Cd3Sc3Sb3SeS2 (Cm) | PBE0 | calculated band gap 1.89 eV
B2 VRu (Pm-3m) | optB86b-vdW+SOC | density of states within about 0.2 eV of the Fermi level 1.679 states/eV per atom
Mn2CoSn (F-43m), +2.4% [111] uniaxial strain, lateral dimensions fixed | WC | net moment 1.96 μB per atom [measured: unstrained Mn2CoSn (F-43m): saturation moment per atom = 0.745 μB (polycrystal, 5 K, SQUID)]
Sc2NiAs (Amm2), -3% equibiaxial strain in (001) | r2SCAN | lattice constant a 3.720 Å | lattice constant b 3.594 Å | lattice constant c 10.16 Å | density 5.465 g/cm³ | mean distance to the nearest neighbour 2.569 Å | shortest distance from Sc to its first shell of neighbours 2.647 Å
Li2TiF6 (P-31m), strained +3.38% in shear between [0001] and [1-100] | optB88-vdW | calculated band gap 4.66 eV
Rb2KCl3 (P-3m1) | PET-MAD-S 1.6 (machine-learned potential) (remark: without LO-TO splitting) | top optical phonon 171 cm⁻¹
InGaAl3P5 (R3m) | PBEsol | lowest optical phonon at the zone centre (negative if imaginary) 50.25 cm⁻¹
Bi4Al3GaO12 (P-1) | r2SCAN+rVV10 | hole mass (harmonic mean over directions) 1.725 m_e
In6NP4As (P3m1) | PBEsol | elastic constant C44 26.45 GPa | Poisson's ratio (Hill average) 0.315 | Vickers hardness (empirical estimate) 4.384 GPa | longitudinal speed of sound in a polycrystal 4.552 km/s | transverse speed of sound in a polycrystal 2.368 km/s | elastic Debye temperature 273.1 K
Cd2AlPN4 (Pmn21) | MGGAC | hole mass (harmonic mean over directions) 1.364 m_e
OsIr3 (Cmmm) | BEEF-vdW | density of states within about 0.2 eV of the Fermi level 0.910 states/eV per atom | mean Fermi velocity 6.259 10⁵ m/s
CsRb3Te2 (P-4m2) | vdW-DF | volume 56.4 Å³ per atom
MnGa (P213), at 5 GPa | SOGGA | density of states within about 0.2 eV of the Fermi level 0.845 states/eV per atom | spin polarisation near the Fermi level -18.47 % | largest spin moment on one atom 1.889 μB
FeNi2Te4 (C2/m), +3% equibiaxial strain in (001) | PBEsol (remark: without LO-TO splitting) | top optical phonon 206 cm⁻¹
RuNi5Sn2 (I4/mmm) | LDA (remark: doubtful) | volume 12.6 Å³ per atom
V5Ga (Cmmm) | r2SCAN+D3(BJ)-ATM | energy of formation -0.15 eV per atom
β-HgS (F-43m), +1% uniaxial strain along [001] | PET-MAD-S 1.6+D3(BJ) (machine-learned potential) | energy relative to the unstrained cell 0.097 meV/atom | uniaxial stress, positive in tension 0.139 GPa
beta1-Cu3Al (Fm-3m) | AM05 | calculated band gap 0.00 eV
SrPt3Al2 (P6/mmm) | r2SCAN | lowest optical phonon at the zone centre (negative if imaginary) 50.30 cm⁻¹
CaIn2SnO6 (R3) | HISS | lowest optical phonon at the zone centre (negative if imaginary) 141.4 cm⁻¹
Ir2Si3 (P-3m1) | HSEsol | lowest optical phonon at the zone centre (negative if imaginary) 93.12 cm⁻¹
Li2SrTe2 (P-3m1) | mBEEF | volume 28.7 Å³ per atom
Zr2In2N (R-3m) | MACE-MPA-0 (machine-learned potential) | lowest optical phonon at the zone centre (negative if imaginary) 53.13 cm⁻¹
La2Y2GePTe2 (P2/m) | optPBE-vdW | volume 29.7 Å³ per atom